compound; symmetry; system; method; result; experiment
hexagonal YAlSi; P-6m2, #187; -; r²SCAN; formation energy -0.66 eV per atom; -
trigonal Zr3SeS5; P31m, #157; (0001) surface plane; r2SCAN+rVV10; surface formation energy 0.15 J m-2; -
L10 PdZn; P4/mmm; -; PBEsol; intrinsic resistivity at 300 K 3.6 uOhm cm; -
γ-SeO2; -; (010) surface plane; r2SCAN+rVV10; surface formation energy 0.58 J m-2; -
trigonal MgAl4Ti5N10; P3m1, #156; -; r²SCAN; formation energy -1.72 eV per atom; -
rhombohedral HgTiO3; R-3, #148; -; r2SCANh; total magnetic moment per atom 0.00 μ_B/atom; -
cubic ordered Mg0.75Hg0.25Se; P-43m, #215; -; r2SCAN+rVV10; atomic volume 26.7 Å³/atom; -
hexagonal AlNb3O6; P6322, #182; -; r2SCANh; low-frequency dielectric constant 13.0; -
hexagonal ordered Hf0.5Zr0.5N; P63/mmc, #194; -; r²SCAN; "G 189 GPa; Young's modulus E 457 GPa"; -
tetragonal FeAsO4; I41md, #109; -; r2SCAN+U; atomic volume 9.9 Å³/atom; FeAsO4 (P21/c): volume 12.36 Å³/atom (diffraction)
dolomite (CaMg(CO3)2); -; -; r²SCAN; total magnetic moment per atom 0.00 μ_B/atom; -
monoclinic TlBi(CO3)2; P21, #4; -; rev-vdW-DF2; total magnetic moment per atom 0.00 μ_B/atom; -
CdSnP2 chalcopyrite; -; -; an optimally tuned hybrid with spin-orbit coupling; calculated energy band gap 1.07 eV; band gap 1.14 eV
Y2Hf3O9; P-1; -; r²SCAN; low-frequency dielectric constant 22.9; -
orthorhombic VSO4; Cmcm, #63; -; r²SCAN; atomic volume 11.4 Å³/atom; -
orthorhombic LuHf2Be2Ge2; Immm, #71; -; r²SCAN; calculated energy band gap 0.00 eV; -